DFT results

Ta2O5 in I4/mmm, at 1.5 GPa by LDA => effective mass of electrons 0.36 m₀
Cd2Cl3Br in P-6m2 by PBEsol+D3(BJ) => formation energy per atom -0.93 eV/atom
Pb4S2SeTe in Pm, +2.25% biaxial strain in the (100) plane, other dimensions held by LDA (VWN) => effective mass of electrons 0.26 m₀
α-cesium lead iodide in Pm-3m, at 1 GPa by GGA-PBE => V/N 49.4 Å3/atom; vs experimental value: CsPbI3 (Pnma) at ambient pressure: volume 47.46 Å³/atom (295 K, diffraction)
orthorhombic selenium in Pmma, +2.4% biaxial strain in the (100) plane, other dimensions held by vdW-DF2 (remark: doubtful) => Fermi-surface average of vF 8.074 10⁵ m/s
trigonal GaIn2P3 in P3m1 by r²SCAN => second-order elastic constant C33 148.1 GPa, second-order elastic constant C44 34.17 GPa, Poisson's ratio (Voigt–Reuss–Hill average) 0.272, Vickers hardness (empirical model) 5.893 GPa, longitudinal sound velocity vl (polycrystalline) 5.242 km/s, polycrystalline shear wave velocity 2.932 km/s
orthorhombic Cd2ZnMgO4 in Cmc2_1, -2.4% biaxial strain in the (010) plane by GGA-PBEsol => E_strain 6.045 meV/atom, mean in-plane stress σ∥ (positive = tensile) -2.730 GPa
monoclinic ordered NbAs0.25P0.75 in Cm by LDA => V/N 15.7 Å3/atom
orthorhombic Ni5PtFe2 in Pmm2 by EAM (force field) => minimum optical phonon frequency ω_min at the Γ point (imaginary modes negative) 64.73 cm-1
monoclinic ZnPbS2 in Cm, +0.75% biaxial strain in the (010) plane by PBE0@PBE => calculated electronic band gap 2.22 eV
trigonal Cd4S2SeTe in P3m1, P3m1 order with 10% unlike pairs by PBE+D3(BJ) (remark: doubtful: it includes the strain energy of another functional's geometry) => energy difference ΔE with respect to the P3m1 arrangement having 40% dissimilar-atom pairs -3.376 meV/atom
Sc5AlN6 in C2/m, -1% biaxial strain in the (001) plane by SevenNet-0 (machine-learned potential) => E_strain 2.662 meV/atom, mean in-plane stress σ∥ (positive = tensile) -3.945 GPa
tetragonal SnZrSr2O6 in P4/mmm, at 6 GPa by GGA-PBEsol => lattice parameter a 5.711 Å, lattice parameter c 4.066 Å, ρ 6.025 g/cc, mean distance to the closest neighbouring atom 2.184 Å, ⟨d⟩ from the Zr site to its 6 NNs 2.032 Å
ZrS2, sheet by HSE06@PBE => IP 7.02 eV
NiCrO4 in Cmcm, +1% uniaxial strain along [100] by CHGNet 0.3.0 (machine-learned potential) => V/N 12.1 Å3/atom; vs experimental value: unstrained NiCrO4 (Cmcm): volume 11.57 Å³/atom (diffraction)
beta-silver telluride in P2_1/c, +1.5% biaxial strain in the (001) plane by LDA => near-Fermi-level density of states (DOS, window half-width ≈ 0.4 eV) 0.151 states/eV per atom